Crystal & Symmetry & System & Theory & Remark & Result & measured \\
\hline
tetragonal CdMgS$_{2}$ & I-42d & - & DFT (PBEsol) & - & heat of formation -1.0 eV per atom & - \\
orthorhombic Mg$_{5}$S$_{3}$SeTe & Imm2 & - & PET-MAD-S 1.6 (machine-learned potential) & - & lowest optical phonon frequency at Γ (imaginary shown as negative) 55.09 cm^-1 & - \\
RbTlBa2Br6 & R3 & - & DFT (r2SCAN) & - & V/N 44 Å^3/atom & - \\
B2 AlCo & - & - & DFT (LDA) & - & density of states within about 0.2 eV of the Fermi energy 0.465 states/eV per atom; Fermi velocity averaged over the Fermi surface 3.226 10⁵ m/s & - \\
Heusler Fe$_{2}$MnSi & - & -0.75% uniaxial strain along [001] & r2SCAN+SOC & - & density of states within about 0.2 eV of the Fermi energy 0.835 states/eV per atom; maximum local spin moment 2.821 μ_B; magnitude of the largest atomic orbital magnetic moment 0.019 μ_B & - \\
full-Heusler AlFe$_{2}$Nb & - & +2% biaxial strain in the (110) plane & hybrid DFT (HSE06) & - & V/N 13 Å^3/atom & - \\
trigonal As$_{2}$Mn$_{2}$Sr & P-3m1 & on the lattice of SrMn2P2 & HISS & doubtful: it relaxed to a cell whose proportions differ from the given one's by over 8% & lowest optical phonon frequency at Γ (imaginary shown as negative) 101.8 cm^-1 & - \\
rhombohedral Cd$_{2}$O$_{6}$SbY & R3 & on the lattice of Cd2YBiO6 & hybrid DFT (HSE06) & - & theoretical band gap 3.2 eV & - \\
Lu4Cu4O4SSe3 & P4mm & - & hybrid DFT (HSE06) & - & theoretical band gap 2.5 eV & - \\
C$_{2}$GeTi$_{3}$ MAX phase & - & -1.6% biaxial strain in the (0001) plane & r2SCAN+SOC & - & V/N 12 Å^3/atom & - \\
SrCO3 & R3m & +0.75% uniaxial strain along [0001] & DFT (PBEsol) & - & E$_{strain}$ 0.041 meV/atom; uniaxial stress (+ tensile, − compressive) 0.322 GPa & - \\
defect chalcopyrite Ga$_{2}$HgS$_{4}$ & - & - & DFT (PBEsol) & - & V/N 22 Å^3/atom & volume 22.21 Å³/atom (diffraction) \\